Calculated properties

When spinel Lu₂CdS₄ is calculated with HSE06 hybrid DFT, the computed energy band gap is 2.1 eV. In experiments on it, the band gap is 2.5 eV (powder, 300 K, optical).
When α-quartz GeO2 [P3121] is calculated with HSE06 hybrid DFT, the computed energy band gap is 5.5 eV. Experiment gives it a band gap of 6.6 eV (hexagonal, quartz type).
We ran HSE06 hybrid DFT on Na₂AlRhO₄ [C2/m] and found that its computed energy band gap is 3.7 eV.
We ran HSE06 hybrid DFT on ScIn₁₅Sb₁₆ [Cm] and found that its computed energy band gap is 0.7 eV.
When Ca₇MgIr₁₆O₄₈ [P1̄] is calculated with HSE06 hybrid DFT, the computed energy band gap is 1.3 eV.
We ran HSE06 hybrid DFT on Tm2Si9B36C [Cm] (remark: 4f levels left out) and found that its computed energy band gap is 1.9 eV.
When K₂FeC₄O₄ [Fddd] is calculated with HSE06 hybrid DFT, the computed energy band gap is 4.6 eV.
We ran r²SCAN+U on In₇GeV₈O₂₈ [P1] and found that its computed energy band gap is 0.3 eV.
When Mn3Ge5Br16 [Cm] is calculated with HSE06 hybrid DFT, the computed energy band gap is 3.6 eV.
When BiMg2O4 [Fd-3m] is calculated with HSE06 hybrid DFT, the computed energy band gap is 0.7 eV.
We ran r2SCAN meta-GGA on ScZr₂Sb [P4₂/mmc] and found that its computed energy band gap is 0.0 eV.
We ran B3LYP on cubic PbTiO3 [Pm-3m] and found that its computed energy band gap is 3.1 eV.
When LiBiBr₄ [C2/m] is calculated with r²SCAN+rVV10, the computed energy band gap is 2.6 eV.
When Zr5RuSb3 [P63/mcm] is calculated with r2SCAN meta-GGA, the computed energy band gap is 0.0 eV.
When HgCd₂TeSe₂ [Cmc2₁] is calculated with HSE06 hybrid DFT, the computed energy band gap is 1.0 eV.
We ran HSE06 hybrid DFT on Ba₃Nd₄O₉ [Cc] (remark: 4f levels left out) and found that its computed energy band gap is 4.9 eV.